tetragonal Hg2Sr3 (space group P4/mbm), (1 0 0) slab, 9.1 Å thick | r2SCAN+SOC (remark: doubtful) | density of states within about 0.2 eV of the Fermi energy 0.778 states/eV per atom
Pd (space group Fm-3m), (111) surface, 6.8 Å film | DFT (PBE) | density of states within about 0.2 eV of the Fermi energy 2.547 states/eV per atom
rhombohedral Ti2Hf2CN3 (space group R-3m), (11-20) slab, 6.3 Å thick | optB88-vdW | density of states within about 0.2 eV of the Fermi energy 0.494 states/eV per atom
orthorhombic WHfO4 (space group Cmmm), (0 1 0) slab, 7.0 Å thick | DFT (PBE) | density of states within about 0.2 eV of the Fermi energy 0.656 states/eV per atom
tetragonal Ga2PtFe (space group P4/mmm), (1 1 0) slab, 8.4 Å thick | DFT-LDA (remark: doubtful) | density of states within about 0.2 eV of the Fermi energy 0.853 states/eV per atom
IrCo2Ni, (100) film, about 10 Å thick ({100} on the underlying tetragonal axes) | RPBE | density of states within about 0.2 eV of the Fermi energy 1.246 states/eV per atom | spin polarization near the Fermi level -39.97 % | maximum spin magnetic moment on a single atom 1.990 μ_B
NaCl-type tin arsenide, (0 0 1) slab, 11.4 Å thick | DFT (PBEsol) (remark: doubtful) | density of states within about 0.2 eV of the Fermi energy 0.463 states/eV per atom
molybdenum phosphide, (11-20)-oriented film, approximately 10 Å thick, with N on the outermost P sites | DFT (PBE) | density of states within about 0.2 eV of the Fermi energy 0.744 states/eV per atom
Cu2Sb-type manganese aluminum germanide, (1 0 0) slab, 9.6 Å thick | DFT (PBEsol) | density of states within about 0.2 eV of the Fermi energy 0.564 states/eV per atom | spin polarization near the Fermi level -15.21 % | maximum spin magnetic moment on a single atom 2.519 μ_B
TaAl (space group P-6m2), (11-20) surface, 7.3 Å film | WC | density of states within about 0.2 eV of the Fermi energy 0.672 states/eV per atom
iron ditelluride, (010)-oriented film, approximately 9 Å thick, with S on the outermost Te sites | DFT (PBE) | density of states within about 0.2 eV of the Fermi energy 0.667 states/eV per atom | spin polarization near the Fermi level -6.08 % | maximum spin magnetic moment on a single atom 0.288 μ_B
orthorhombic PtCoSi2 (space group Pmc2_1), (0 1 0) slab, 17.7 Å thick | DFT (PBEsol) | density of states within about 0.2 eV of the Fermi energy 0.293 states/eV per atom
C14 Os2Y (space group P6_3/mmc), (10-10) slab, 9.1 Å thick | vdW-DF | density of states within about 0.2 eV of the Fermi energy 1.275 states/eV per atom
orthorhombic CuBa2O3 (space group Immm), (0 0 1) slab, 19.4 Å thick | DFT (r2SCAN) (remark: doubtful) | density of states within about 0.2 eV of the Fermi energy 0.113 states/eV per atom
tetragonal MnLiAs (space group P4/nmm) | DFT-LDA (remark: not the ground state) | density of states within about 0.2 eV of the Fermi energy 0.569 states/eV per atom | spin polarization near the Fermi level -26.67 % | maximum spin magnetic moment on a single atom 1.514 μ_B; vs measured: MnLiAs (tetragonal, antiferromagnetic, P4/nmm): ordered moment 3.72 μB (for Mn, 1.6 K, neutron powder diffraction)
cubic indium (space group Fm-3m), (1 1 0) slab, 10.1 Å thick | BLYP (remark: doubtful) | density of states within about 0.2 eV of the Fermi energy 0.604 states/eV per atom
monoclinic ordered MnSi0.5Ge0.5 (space group P2_1), (1 0 0) slab, 13.8 Å thick | DFT (r2SCAN) | density of states within about 0.2 eV of the Fermi energy 0.445 states/eV per atom | spin polarization near the Fermi level -29.85 % | maximum spin magnetic moment on a single atom 3.213 μ_B
rock-salt europium monoxide, (0 0 1) slab, 5.1 Å thick | DFT-LDA (remark: doubtful) | density of states within about 0.2 eV of the Fermi energy 0.377 states/eV per atom | spin polarization near the Fermi level 97.88 %
orthorhombic VTa2 (space group Fmmm), (0 0 1) slab, 19.9 Å thick | DFT (PBEsol) | density of states within about 0.2 eV of the Fermi energy 1.372 states/eV per atom
NbWO4 (space group Cmmm), (100) surface, 10.5 Å film | DFT (r2SCAN) | density of states within about 0.2 eV of the Fermi energy 0.454 states/eV per atom
monoclinic ZnPd4Mn (space group P2_1/m), (0 1 0) slab, 6.2 Å thick | DFT (r2SCAN) (remark: not the ground state) | density of states within about 0.2 eV of the Fermi energy 0.344 states/eV per atom | maximum spin magnetic moment on a single atom 4.280 μ_B
ZnTi, (110)-oriented film, approximately 9 Å thick, with Pd on the outermost Zn sites | DFT (PBEsol) | density of states within about 0.2 eV of the Fermi energy 0.887 states/eV per atom
hcp silver, (0001) slab, 19.1 Å thick | SCC-DFTB (tight binding) | density of states within about 0.2 eV of the Fermi energy 0.343 states/eV per atom
orthorhombic Al2CuRu (space group Cmme) | DFT (PBE) | density of states within about 0.2 eV of the Fermi energy 0.480 states/eV per atom